crystal  symmetry  system  theory  result  experiment
Hf<sub>8</sub>W<sub>8</sub>C<sub>16</sub>H  #187  no spin  r²SCAN  formation energy -0.54 eV per atom  -
Cd<sub>7</sub>Cl<sub>2</sub>S<sub>6</sub>  #115  -  r2SCAN+rVV10  volume 25.5 Å³ per atom  -
AlBiHf<sub>3</sub>N<sub>2</sub>  #10  -  r²SCAN  magnetic moment 0.00 μB per atom  -
portlandite CaH<sub>2</sub>O<sub>2</sub>  -  -  r²SCAN  shear modulus 23 GPa; Young's modulus 57 GPa  shear modulus = 20.9 GPa (single crystal, Brillouin scattering), Young's modulus = 51.4 GPa (single crystal, Brillouin scattering)
CuF<sub>16</sub>RbSc<sub>2</sub>Zr<sub>2</sub>  #2  (001) facet  r²SCAN  surface energy 0.43 J/m²  -
LaHfSbO6  P312  -  r²SCAN  magnetic moment 0.00 μB per atom  -
S<sub>2</sub>W  #157  -  r2SCAN+D4  magnetic moment 0.00 μB per atom  -
Li4Sr4Ga3AlN8  P1  -  a fit to the RPA's screening (on r2SCAN's bands)  inverse range of the screening 1.33 Å⁻¹  -
CmC<sub>6</sub>  #63  -  r²SCAN  mean surface energy of the equilibrium shape 1.17 J/m²; share of the equilibrium shape on its main form of face 42 %; flatness of the equilibrium shape 2.57; elongation of the equilibrium shape 1.39; sphericity of the equilibrium shape 0.76; formation energy of a 5 nm particle 0.110 eV per atom  -
Bi<sub>5</sub>O<sub>16</sub>Sb<sub>3</sub>  #2  -  HSE  calculated least direct gap 3.30 eV; calculated band gap with spin-orbit coupling 3.20 eV; density 8.52 g/cm³; energy above competing phases 16 meV/atom  -
Lu<sub>2</sub>O<sub>2</sub>S  #194  (21-30) facet  r²SCAN  surface energy 1.28 J/m²  -
BeReTa  #63  -  r²SCAN  density 14.98 g/cm³; energy above competing phases 210 meV/atom; cohesive energy 6.71 eV/atom; states at Fermi level 0.39 per eV per atom  -
Be3(PO4)2  R3  (21-31) surface  r²SCAN  surface energy 1.08 J/m²  -
Co<sub>2</sub>Si<sub>3</sub>Te<sub>3</sub>  #148  -  r2SCAN+rVV10  volume 19.3 Å³ per atom  -
La<sub>2</sub>O<sub>12</sub>Te<sub>3</sub>  #164  -  r²SCAN  volume 16.9 Å³ per atom  -
LiMgNb<sub>6</sub>O<sub>11</sub>Sc  #156  -  HSE  calculated least direct gap 1.55 eV  -
RbTe<sub>2</sub>Zr<sub>3</sub>  #129  -  rev-vdW-DF2  exfoliation energy 14.1 meV/Å²  -
CMo<sub>2</sub>Si<sub>3</sub>Ti<sub>3</sub>  #193  -  r²SCAN  bulk modulus 203 GPa  -
O<sub>4</sub>Sn<sub>2</sub>Ti  #135  -  r2SCAN+rVV10  volume 15.2 Å³ per atom  -
Ba<sub>9</sub>Ge<sub>8</sub>MnSn<sub>9</sub>  #160  -  r²SCAN  volume 32.1 Å³ per atom  -
Ag<sub>5</sub>AlTe<sub>4</sub>  #1  -  r2SCAN+rVV10  formation energy -0.14 eV per atom  -
lacunar spinel GaV4Se8  F-43m  -  r²SCAN  density 5.67 g/cm³; energy above competing phases 2 meV/atom; cohesive energy 4.13 eV/atom; states at Fermi level 0.06 per eV per atom  -
La<sub>2</sub>PbS<sub>4</sub>  #122  (100) facet  r²SCAN  ionization energy 5.01 eV  -
B<sub>5</sub>ScTlZr<sub>2</sub>  #166  -  r²SCAN  magnetic moment 0.00 μB per atom  -